DFT results

In2CrN3 [C2/m]
functional: HSE06
E_form: 0.06 eV atom⁻¹

AgAsO4Sr [Cmcm], at the lattice parameters of CaAgAsO4
functional: MACE-MPA-0+D3(BJ) (machine-learned potential)
frequency of the lowest Γ-point optical mode (negative values denote imaginary frequencies): -67.05 cm^-1

ordered Hf0.75Ti0.25N [I4/mmm]
functional: r2SCAN+SOC
density of electronic states g(E) within roughly 0.2 eV on either side of the Fermi level: 0.346 states/eV per atom

L12 AlTi3
functional: r²SCAN
E_form: -0.28 eV atom⁻¹
experimental value: AlTi3 (ε): formation enthalpy = -110 kJ/mol

CsF6Fr2Sc [I4/m]
functional: r2SCAN+SOC
volume: 22.5 Å³/atom

ordered In0.5Al0.5P0.25Sb0.75 [R3m]
functional: MACE-MPA-0 (machine-learned potential)
remark: without LO-TO splitting
highest phonon wavenumber at q = 0 (without LO–TO splitting): 376 cm^-1

γ-BrH4N, uniaxial strain ε = +1.5% along [100]
functional: HSE06+BSE
binding energy of the first direct exciton: 0.577 eV
lowest bright exciton energy: 5.059 eV
n(589 nm) with excitonic effects: 1.861
experimental value: unstrained BrH4N (solid, Pm-3m): refractive index = 1.711 (single crystal, at 589.3 nm, 300 K)

LiCl [P63/mmc]
functional: HSEsol+SOC
calculated band gap: 6.88 eV
experimental value: LiCl (Fm-3m): band gap = 9.4 eV

Co2Si [Fm-3m], +2% biaxial strain in the (001) plane
functional: HSE06
remark: without LO-TO splitting
highest phonon wavenumber at q = 0 (without LO–TO splitting): 433 cm^-1

delafossite AlCuO2 [R-3m], ε_biax = +0.5% in the (10-10) plane
functional: r²SCAN
frequency of the lowest Γ-point optical mode (negative values denote imaginary frequencies): 157.1 cm^-1
Tr(κL)/3 at room temperature: 62.54 W/m-K
in-plane (⊥ c) lattice thermal conductivity at room temperature: 56.07 W/m-K
lattice thermal conductivity in the c direction at room temperature: 75.48 W/m-K
mean κ_lat of the monoisotopic crystal at room temperature: 63.43 W/m-K
experimental value: unstrained AlCuO2 (delafossite, R-3m): thermal conductivity = 3.5 W/(m K) (298 K, bulk material), thermal conductivity = 3.5 W/(m K) (298 K)

CSc2 [P-3m1], ε_biax = +1% in the (0001) plane
functional: PET-OMat-S (machine-learned potential)
frequency of the lowest Γ-point optical mode (negative values denote imaginary frequencies): 198.4 cm^-1

FeGa [Pm-3m]
functional: WC
remark: without LO-TO splitting
highest phonon wavenumber at q = 0 (without LO–TO splitting): 259 cm^-1

RhScZn4 [F-43m]
functional: HSE06
calculated minimum direct band gap: 0.875 eV

ordered VS0.5Te1.5 [P-3m1]
functional: LDA
density of electronic states g(E) within roughly 0.4 eV on either side of the Fermi level: 0.774 states/eV per atom
spin polarization ratio near the Fermi energy: -3.64 %
largest local spin magnetic moment μ_spin: 0.600 μB

PtB2 [Pmmn]
functional: WC
density of electronic states g(E) within roughly 0.2 eV on either side of the Fermi level: 0.317 states/eV per atom

HfS3Ti2 [P-62c]
functional: rev-vdW-DF2
remark: doubtful: it includes the strain energy of another functional's geometry
E_form: -1.73 eV atom⁻¹

LiPd7 [Fm-3m]
functional: PBEsol
volume: 14.2 Å³/atom

Hf4Sc [I4/m]
functional: r2SCAN+rVV10
calculated band gap: 0.00 eV

CrNb5 [Cmmm], at 5 gigapascals
functional: PBEsol
volume: 16.1 Å³/atom

ordered Cs0.2Rb0.4K0.4H [C2/m]
functional: r²SCAN
E_form: -0.26 eV atom⁻¹

alpha-CdO4S
functional: HSE06
calculated minimum direct band gap: 5.573 eV

Al2InP2Sb [P3m1], +3.6% equibiaxial strain in (0001), other strain components zero
functional: r²SCAN
nearest-neighbor distance averaged over all atoms: 2.523 angstrom
shortest In nearest-neighbour distance: 2.580 angstrom
longest In–X distance (X = first-shell neighbor): 2.740 angstrom

Ca3F3P [P21/m]
functional: HSE06
E_form: -2.93 eV atom⁻¹

ordered Cu2ZnSnSe0.5S3.5 [Pm]
functional: r2SCAN0
volume: 20.3 Å³/atom

O3SnSr [Pm-3m], at 10 gigapascals
functional: PBEsol
remark: without LO-TO splitting
highest phonon wavenumber at q = 0 (without LO–TO splitting): 776 cm^-1

Al2In4P3Sb3 [P3m1], uniaxial strain ε = +1.6% along [11-20]
functional: r²SCAN
E(ε) − E(0): 1.539 meV/atom
uniaxial stress σ (positive in tension): 1.179 GPa

NbCuIn2 [P4/mmm]
functional: r2SCAN+SOC
E_form: -0.03 eV atom⁻¹

ordered Hg0.5Zn0.5SnS2 [C2/m]
functional: HSE06
conduction-band effective mass: 0.23 mₑ

CdSe [R3m], uniaxial strain ε = -1% along [1-100]
functional: PET-MAD-S 1.6 (machine-learned potential)
frequency of the lowest Γ-point optical mode (negative values denote imaginary frequencies): 24.29 cm^-1

Hg3K3Rb3SeTe2 [Imm2], at 2 gigapascals
functional: HSE06
calculated band gap: 2.54 eV

ordered GaP0.6As0.4 [Imm2]
functional: GFN1-xTB (tight binding)
compression modulus: 64 GPa

AgPdY2 [P4/mmm], ε_biax = +1% in the (110) plane
functional: LDA
volume: 21.4 Å³/atom